Simulation summary

According to GGA-PBEsol, ScLiSeTe (P3m1, #156) has a volume per atom of 24.8 Å³/atom. According to r2SCAN+D3(BJ), AlK₂H₅ (P4/mmm, #123) has a volume per atom of 15.0 Å³/atom. At the r2SCAN+D3(BJ)-ATM+SOC level, Ti3InN (Pm-3m) (-1% biaxial strain in the (001) plane) shows a volume per atom of 14.6 Å³/atom. According to r2SCAN meta-GGA, Mn₂CaAs₂ (P3̄m1, #164) (biaxially strained by +2% in the (0001) plane) (remark: not the ground state) has a volume per atom of 23.1 Å³/atom. According to PBEsol+D3(BJ), GeO₂ (Ibam, #72) (at 6 GPa) has a volume per atom of 11.5 Å³/atom. Experimentally, GeO2 (P42/mnm) at ambient pressure has a volume of 9.21 Å³/atom (diffraction). At the r2SCAN+SOC level, RuMoCN (Amm2) shows a volume per atom of 10.1 Å³/atom. At the SCAN+rVV10 level, InZnAuTi (F4̄3m, #216) shows a volume per atom of 16.9 Å³/atom. According to r2SCAN+D3(BJ)-ATM, Rb3LaCl6 (R-3) has a volume per atom of 37.3 Å³/atom. According to r2SCAN+rVV10, Hf2ZrS4Se2 (Cm) has a volume per atom of 23.5 Å³/atom. According to GGA-PBEsol, monoclinic Cu₂GeS₃ (biaxially strained by -0.75% in the (001) plane) has a volume per atom of 17.8 Å³/atom. At the HISS level, Li₃PSe₄ (I4̄2m, #121) shows a volume per atom of 22.8 Å³/atom. At the r2SCAN meta-GGA level, Ti₂HfGeO₈ (C2/m, #12) shows a volume per atom of 10.6 Å³/atom. At the GGA-PBEsol level, Sc₃Ga₂N₅ (R3m, #160) shows a volume per atom of 13.1 Å³/atom. According to PET-OMat-S+D3(BJ) (machine-learned potential), cubic diamond (C) (biaxially strained by +1.5% in the (110) plane) has a volume per atom of 5.8 Å³/atom. In the lab, unstrained C (Fd-3m) shows a volume of 5.67 Å³/atom (293 K, diffraction). At the DFT-LDA level, CdZnSi2SbP3 (P1) shows a volume per atom of 21.2 Å³/atom. According to GGA-PBEsol, ZnLi₂Au (F4̄3m, #216) has a volume per atom of 14.4 Å³/atom. According to PET-OMAD-S (machine-learned potential), CaAuAs (P-6m2) has a volume per atom of 22.1 Å³/atom. According to rVV10, Al₂Ga₂Te₅Se (Cm, #8) has a volume per atom of 29.2 Å³/atom. At the GGA-PBEsol level, SnCu₂S₂Se (Cmc2₁, #36) shows a volume per atom of 20.5 Å³/atom. At the r2SCAN+D3(BJ) level, 3R-NbSe₂ (-0.5% strain applied along the [112̄0] axis) shows a volume per atom of 22.0 Å³/atom. Experiment gives unstrained NbSe2 (R3m) a volume of 21.62 Å³/atom (diffraction). At the r2SCAN meta-GGA level, CoLaSi (P4/nmm, #129) (remark: doubtful: the cells may be in different spin or electronic states, so their differences needn't come from the stated change) shows a volume per atom of 20.2 Å³/atom. At the r2SCAN-L level, ZnRh₂Ti (Pmmm, #47) shows a volume per atom of 14.2 Å³/atom. According to GGA-PBEsol, MgSrC₄ (Cmmm, #65) has a volume per atom of 16.6 Å³/atom. At the r2SCAN-L level, Ga₃P₂As (P3m1, #156) (biaxially strained by +1.5% in the (0001) plane) shows a volume per atom of 21.6 Å³/atom. According to r2SCAN+rVV10, NiCoB₂ (Amm2, #38) (at 4 GPa) has a volume per atom of 7.6 Å³/atom. According to SevenNet-l3i5 (machine-learned potential), ilmenite NbNaO₃ has a volume per atom of 13.5 Å³/atom. Measurements on it find a volume of 12.83 Å³/atom (diffraction). According to r2SCAN meta-GGA, Y2NBi (P4/nmm) (-1% biaxial strain in the (110) plane) has a volume per atom of 23.0 Å³/atom. According to GGA-PBEsol, In₂ZnNi₆Sc₃ (Immm, #71) has a volume per atom of 14.3 Å³/atom. At the GGA-PBEsol level, PdNiRh₄La₂B₂ (I4/mmm, #139) (-1.5% strain applied along the [001] axis) shows a volume per atom of 14.8 Å³/atom. At the BLYP level, InRuSc₂ (P4/mmm, #123) shows a volume per atom of 20.6 Å³/atom. When it is measured, the volume is 19.23 Å³/atom (293 K, diffraction). According to HSE06 hybrid DFT, InPd₃Ca₂ (R3̄m, #166) has a volume per atom of 20.6 Å³/atom. According to DFT-LDA, Ca₄GeP (P4/mmm, #123) has a volume per atom of 26.6 Å³/atom.